Computed values

Q: What does GGA-PBE give for Si9C8N in Cm (close pair) (remark: doubtful: it includes the strain energy of another functional's geometry)?
A: The pairwise interaction energy ΔE_int (positive = repulsive) is 0.180 eV.

Task: estimate the WC result for the (11-20) surface of AgCu in R-3m (6.9 Å film).
Answer: average DOS within approximately ±0.2 eV of the Fermi level 0.321 states/eV per atom

Q: What does GGA-PBE give for the (110) surface of B2 CoFe in Pm-3m (11.9 Å film)?
A: The average DOS within approximately ±0.2 eV of the Fermi level is 0.585 states/eV per atom, the spin polarization ratio near the Fermi energy is -50.20 % and the maximum local spin moment is 2.919 Bohr magnetons.

Task: estimate the SevenNet-0 (machine-learned potential) result for Cu2Ga2Se3S in I4/mmm.
Answer: bulk modulus B_0 81 GPa

Q: What does LDA give for Se substituting for S in MnS in R-3m (1 in 14)?
A: The total magnetic moment per cell is 0.000 Bohr magnetons and the maximum local spin moment is 4.372 Bohr magnetons.

Task: estimate the GGA-PBEsol result for a GeSc2SeTe3(010) slab in Imm2 (film thickness 8.7 Å).
Answer: conduction band minimum below the vacuum level 4.24 eV

Task: estimate the GGA-PBE result for ordered Hf0.5Ti0.5W2 in F-43m.
Answer: average DOS within approximately ±0.4 eV of the Fermi level 0.487 states/eV per atom

Measurements on ScYO3 (amorphous) find a static permittivity of 17 (film).
Q: What does r²SCAN give for ScYO3 in Cm?
A: The static relative permittivity is 34.9.

When Cd (phase not stated) is measured, the mean surface energy is 0.67 J/m² (573 K).
Task: estimate the GGA-PBE result for a fcc cadmium(111) slab (film thickness 22.7 Å) (remark: doubtful: it includes the strain energy of another functional's geometry).
Answer: E_surf 0.26 J/m2

In experiments on CdS (F-43m), the volume is 24.81 Å³/atom (diffraction).
Q: What does PET-OMAD-S+D3(BJ) (machine-learned potential) give for zinc-blende CdS in F-43m?
A: The average volume per atom is 24.0 A^3/atom.

Q: What does HSE06 give for the (110) surface of InAlN2 in I-42d (10.0 Å film)?
A: The ionisation energy is 6.05 eV.

Q: What does PET-OMat-S (machine-learned potential) give for a SrCaSi(001) slab in Pnma (film thickness 18.0 Å)?
A: The E_surf is 0.55 J/m2.